[PBE0@PBE] BiS2 (C2/m), (001) surface, 22.0 Å film: computed band-gap energy = 2.3 eV [measured: BiS2 (monoclinic high-pressure phase, C2/m): band gap 1.1 eV (powder, UV-Vis-NIR spectroscopy)]